DFT results

| Formula | Symmetry | Case | observed | Method | Remark | Top optical phonon [cm-1] |
|---|---|---|---|---|---|---|
| SiGe7 | Amm2, #38 | +1% uniaxial strain along [010] | - | PET-MAD-S 1.6 (machine-learned potential) | without LO-TO splitting | 378 |
| HfGe | Fm-3m, #225 | - | - | PET-OMAD-S (machine-learned potential) | without LO-TO splitting | 228 |
| CdI2-type stannic selenide | - | - | - | SevenNet-l3i5+D3(BJ) (machine-learned potential) | without LO-TO splitting | 217 |
| SbNb2PO10 | Pm, #6 | - | - | PET-OMAD-S (machine-learned potential) | without LO-TO splitting | 1012 |
| PbMg | Pmma, #51 | -1.5% biaxial strain in the (001) plane | - | GGA-PBE | doubtful: the cells may differ in a second way, such as a distortion that only some of them made, so their differences needn't come from the stated change; without LO-TO splitting | 192 |
| Zr5SnBa4O15 | Cmmm, #65 | - | - | GGA-PBE | without LO-TO splitting | 751 |
| HgMgSe2 | R3m, #160 | +1.6% biaxial strain in the (0001) plane | - | GGA-PBE | without LO-TO splitting | 255 |
| tetradymite-type Sb2SeTe2 | R-3m, #166 | +2.25% biaxial strain in the (0001) plane | unstrained Sb2SeTe2 (rhombohedral tetradymite-type, R-3m): highest zone-centre phonon 168 cm⁻¹ (300 K, polarised micro-Raman) | PBE+D3(BJ) | without LO-TO splitting | 172 |
| D019 YAl3 | P63/mmc | -3.6% biaxial strain in the (0001) plane | - | r²SCAN | without LO-TO splitting | 328 |
| cubic strontium titanium trioxide | - | - | highest zone-centre phonon 546 cm⁻¹ (cubic perovskite, earlier experimental reports) | SCAN | without LO-TO splitting | 548 |
| Ba2BiNbO6 | P4/mmm | - | - | GGA-PBE | without LO-TO splitting | 674 |
| NaPb | P4/mmm | - | - | r²SCAN | without LO-TO splitting | 161 |
| barium dicarbide | I4/mmm, #139 | on the lattice of SrC2 | unstrained BaC2 (I4/mmm): highest zone-centre phonon 1832 cm⁻¹ (powder) | GGA-PBE | without LO-TO splitting | 1914 |
| Ti2AlCuO6 | R3, #146 | +1.2% biaxial strain in the (0001) plane | - | GGA-PBEsol | without LO-TO splitting | 691 |
| Ga3InP4 | R3m, #160 | +3% biaxial strain in the (0001) plane, other dimensions held | - | GGA-PBEsol | without LO-TO splitting | 358 |
| Hf3Si3N8 | Pm, #6 | - | - | PET-OMat-S (machine-learned potential) | without LO-TO splitting | 977 |
| Cd4SSeTe2 | P3m1, #156 | - | - | GGA-PBE | without LO-TO splitting | 254 |
| Ni2CoPtSi2 | P3m1, #156 | - | - | PET-OMat-S (machine-learned potential) | without LO-TO splitting | 387 |
| cubic tungstia | - | +2.4% biaxial strain in the (001) plane, other dimensions held | - | GGA-PBEsol | without LO-TO splitting | 562 |
| CsCl-type caesium bromide | - | on the lattice of CsCl | unstrained CsBr (Pm-3m): highest zone-centre phonon 76.39 cm⁻¹ (measured phonon dispersion) | GGA-PBE | without LO-TO splitting | 81 |
| Si2GeSn | P-4m2, #115 | -3% uniaxial strain along [001] | - | GGA-PBEsol | without LO-TO splitting | 372 |
| Ge3Si | C2/m, #12 | - | - | Tersoff (force field) | without LO-TO splitting | 485 |
| BiCl3 | Pm-3m | +2% biaxial strain in the (001) plane, other dimensions held | - | GGA-PBEsol | doubtful; without LO-TO splitting | 78 |
| copper | Fd-3m, #227 | - | - | GGA-PBEsol | without LO-TO splitting | 412 |